Simulation summary

compound & space group & measured & method & volume [Å³ per atom] \\
\hline
Y$_{3}$Ir$_{4}$Ga$_{4}$ & Immm & - & r2SCAN & 19 \\
InTaO$_{3}$ & R$\bar{3}$ & - & r2SCAN+U & 18 \\
Y$_{2}$Fe & I4/mcm & - & PBE & 24 \\
La$_{2}$GaAlO$_{6}$ & R$\bar{3}$ & - & PBE & 12 \\
Na$_{2}$V$_{2}$OS$_{2}$ & I4/mmm & - & r2SCAN+rVV10 & 16 \\
TlBSe2S & Cc & - & vdW-DF-cx & 22 \\
ScMgB & Cmcm & - & r2SCAN & 17 \\
LiScPN3 & Cc & - & HSE06 & 11 \\
Tl$_{2}$VI$_{4}$ & Pbam & - & PBE & 42 \\
CrB & Pnma & CrB (Cmcm): volume = 8.50 Å³/atom (diffraction) & PBE & 8 \\
GaCr$_{3}$S$_{6}$ & Imm2 & - & r2SCAN & 19 \\
TiMn$_{2}$Pt$_{3}$Sb$_{3}$ & Imm2 & - & r2SCAN & 20 \\